According to HSE06, a neutral O vacancy (site 4 of 4) in AgSO4 (silver(II) sulphate) (#2) (36-atom cell, from the pure elements) (remark: doubtful: it includes the strain energy of another functional's geometry) has a formation energy of 0.9 eV. According to PET-OMAD-S (machine-learned potential), WRh8 (#139) has a shear modulus (Hill average) of 169.8 GPa, a Young's modulus (Hill average) of 424.0 GPa, an elastic constant C11 of 526.5 GPa, an elastic constant C12 of 120.1 GPa, an elastic constant C13 of 198.3 GPa and an elastic constant C33 of 446.4 GPa. At the rev-vdW-DF2 level, Ni2HfGe2 (#129) shows a density of states within about 0.4 eV of the Fermi level of 0.469 states/eV per atom. According to r2SCAN, PtTe(10-10) surface (#194) (7.3 Å film) has a calculated band gap of 0.0 eV. In the lab, bulk PtTe (R-3m) shows a band gap of 0 eV (a metal, no gap). According to r2SCAN, Ti3Ta2NbGeSi2 (#38) has a density of states within about 0.4 eV of the Fermi level of 0.737 states/eV per atom, a shear modulus (Hill average) of 93.52 GPa, a Young's modulus (Hill average) of 239.5 GPa, an energy of mixing from Ti3Nb3GeSi2 and Ti3Ta3GeSi2 in the P-62m structure of -0.118 meV/atom, a Poisson's ratio (Hill average) of 0.280 and a longitudinal speed of sound in a polycrystal of 6.031 km/s. According to HSE06, the (100) surface of WCo3 (I4/mmm) (3.6 Å film) has a net magnetic moment of 1.1 μB/atom. At the r²SCAN+SOC level, AgBiSF2 (Cmcm) (remark: doubtful: it includes the strain energy of another functional's geometry) shows a formation energy of -1.4 eV/atom. At the PET-OMat-S+D3(BJ) (machine-learned potential) level, a substitutional Al impurity at the Si site in InSiS3 (#162) (1 in 6) shows a substitution energy of 0.2 eV. According to vdW-DF-cx, the (100) face of SrMoO4 (strontium molybdate(VI)) (#63) (11.4 Å film) (remark: doubtful: it includes the strain energy of another functional's geometry) has a surface energy of 0.4 J/m2. At the OFR2 level, a substitutional S impurity at the N site in TiWN (#109) (1 in 10) (remark: doubtful: it includes the strain energy of another functional's geometry) shows a substitution energy of 3.0 eV. According to HSE06, MnRhTe(110) surface (#216) (4.3 Å film) (remark: doubtful: it includes the strain energy of another functional's geometry) has a surface energy of 0.9 J/m2. At the rVV10 level, DySI (#59) (remark: not the ground state) shows a volume of 34 Å³/atom. At the GAM level, a substitutional Ir impurity at the Nb site in KNbO3 (potassium metaniobate) (#6) (1 in 6) shows a net spin moment of the cell of 1.999 μB and a largest spin moment on one atom of 1.001 μB. According to r²SCAN+rVV10, a substitutional Li impurity at the Na site in Na2ZnSn2S6 (#43) (1 in 8) has a substitution energy of 0.1 eV. According to HSE06, neutral Pd on the Ca site (14-fold site) in Ca3Pd2 (#148) (30-atom cell) has a density of states within about 0.4 eV of the Fermi level of 0.360 states/eV per atom. At the mTASK level, Ca3Bi3As2PSe2S (#1) shows a mean electron effective mass of 1.30 m_e.